First-principles data

As measured, unstrained Hf2SSe3 (alloy, P-3m1) has a band gap of 1.35 eV (300 K, optical absorption edge). Hf2SSe3 (space group P3m1) (-1% biaxial strain in the (0001) plane) was studied in HSE06, where its theoretical smallest direct gap equals 1.979 eV.
Within r2SCAN+D3(BJ), Sc₂CI₂ (space group P3̄m1, no. 164) (-1% biaxial strain in the (0001) plane) is found to have an energy relative to the unstrained cell of 2.881 meV/atom and a mean in-plane stress, positive in tension of -1.945 GPa.
Within PBEsol, Mn₃NbZn₈ (space group P3m1, no. 156) is found to have a magnetic moment of 0.6 μB per atom.
Within PBEsol, Pt₂Ni₃TiAl₆ (space group Amm2, no. 38) is found to have a density of states within about 0.4 eV of the Fermi level of 0.473 states/eV per atom.
ZrCo2Sb2 (space group P-3m1) (at 1.5 GPa) was studied in r2SCAN, where its density of states within about 0.2 eV of the Fermi level equals 0.696 states/eV per atom.
Within PBEsol+DMFT, MnAl₂TiO₆ (space group R3, no. 146) (-0.5% biaxial strain in the (0001) plane) (remark: not the ground state) is found to have a largest lasting moment of a d shell in the paramagnet of 4.817 μB and a largest instantaneous moment of a d shell of 4.835 μB.
Within r2SCAN, CoPtPd₂Si₅ (space group P3m1, no. 156) (+3% uniaxial strain along [0001], other dimensions held) is found to have a mean distance to the nearest neighbour of 2.363 Å, a shortest distance from Co to its first shell of neighbours of 2.178 Å and a longest distance from Co to its first shell of neighbours of 2.688 Å.
Ni₈Bi₂P (space group Immm, no. 71) was studied in PET-OMat-S (machine-learned potential), where its shear modulus (Hill average) equals 28.84 GPa, its Young's modulus (Hill average) equals 80.60 GPa, its Poisson's ratio (Hill average) equals 0.398, its longitudinal speed of sound in a polycrystal equals 4.102 km/s, its transverse speed of sound in a polycrystal equals 1.692 km/s and its elastic Debye temperature equals 237.9 K.
When HgS (F-43m) is measured, the optical gap is 0.54 eV (film, absorption edge from transmission and reflection). zinc-blende HgS (+3.6% uniaxial strain along [110]) was studied in HLE16, where its theoretical smallest direct gap equals 0.568 eV.
Within CHGNet 0.3.0 (machine-learned potential), V₆Cr₂Mo₃In (space group Immm, no. 71) (at 9 GPa) is found to have a volume of 14 Å³ per atom.
C₈H₇BrO₂ (space group P1̄, no. 2) (at 6 GPa) was studied in DSH, where its theoretical band gap equals 4.0 eV.
Pb3GeO8 (space group P2) (-4.5% biaxial strain in the (001) plane) was studied in PBEsol, where its volume equals 12 Å³ per atom.
Mn₂Li₅Ga (space group Pbam, no. 55) was studied in PBEsol, where its bulk modulus equals 31 GPa.
Within PBEsol, YSO (space group Cm, no. 8) (Cm order with 82% unlike pairs) is found to have a volume of 18 Å³ per atom.
Within PBEsol, CeIrAl4Ga2 (space group P4/mmm) (+6.75% shear strain between [110] and [001]) is found to have a density of states within about 0.2 eV of the Fermi level of 0.918 states/eV per atom, an energy relative to the unstrained cell of 17.14 meV/atom and a shear stress of 4.498 GPa.
Within PET-OMat-S (machine-learned potential), Lu₃Fe₂Co₆Ni (space group R3̄m, no. 166) is found to have a volume of 14 Å³ per atom.
Within WC, NiAuAgIn₂ (space group P3m1, no. 156) is found to have a density of states within about 0.2 eV of the Fermi level of 0.484 states/eV per atom.
Within r2SCAN, Sr₃V₂Se₇ (space group I4/mmm, no. 139) is found to have a magnetic moment of 0.2 μB per atom.
Within PBEsol, Mg2LuSbO6 (space group R3) is found to have an electron effective mass of 0.39 electron masses.
Within r2SCAN, TaNb₂N₃ (space group Immm, no. 71) (at 3 GPa) is found to have a longest distance from N to its first shell of neighbours of 2.272 Å and a change in volume of -0.947 %.
Within PBEsol+SOC, UHg₂ (space group P6/mmm, no. 191) (+1.2% biaxial strain in the (0001) plane) is found to have a density of states within about 0.2 eV of the Fermi level of 1.605 states/eV per atom, a largest spin moment on one atom of 2.705 μB and a largest orbital moment on one atom, in size of 1.945 μB.
C₂₀H₁₈ (space group C2, no. 5) was studied in r2SCAN+D4, where its electron effective mass equals 3.15 electron masses.
Within HSE06, Y3ScO6 (space group R3) (+1.6% uniaxial strain along [0001]) is found to have a volume of 14 Å³ per atom.
Ba₄Pt₂AuZn (space group P6̄m2, no. 187) was studied in r2SCAN, where its volume equals 40 Å³ per atom.
Within optB86b-vdW, MgZnLa₂Al₂ (space group Immm, no. 71) is found to have a theoretical band gap of 0.0 eV.
BaFeSbO₆ (space group P312, no. 149) (spins alternating (10-10) planes) was studied in r2SCAN, where its volume equals 15 Å³ per atom.
marcasite FeTe₂ (space group Pnnm, no. 58) was studied in rev-vdW-DF2, where its density of states within about 0.2 eV of the Fermi level equals 0.132 states/eV per atom.
Pd₅Zn₄Al (space group P4/mmm, no. 123) was studied in r2SCAN, where its formation energy equals -0.7 eV per atom.
C₂Cl₄N₃P (space group Cmcm, no. 63) (at 0.5 GPa) was studied in GW (G0W0@PBEsol), where its theoretical smallest direct gap equals 5.973 eV.
VMo₈ (space group I4/mmm, no. 139) (+0.8% biaxial strain in the (001) plane) was studied in PET-OMat-S (machine-learned potential), where its volume equals 16 Å³ per atom.
Co₅Ni₃Ag₂ (space group Amm2, no. 38) was studied in PBEsol, where its magnetic moment equals 1.0 μB per atom.
Within rev-vdW-DF2, Ag₂N₂C₂SO (space group Pm, no. 6) is found to have a lattice constant a of 3.630 Å, a lattice constant b of 6.564 Å, a lattice constant c of 5.778 Å, a density of 3.810 g/cm³, a mean distance to the nearest neighbour of 1.477 Å and a β of the conventional cell of 90.63 °.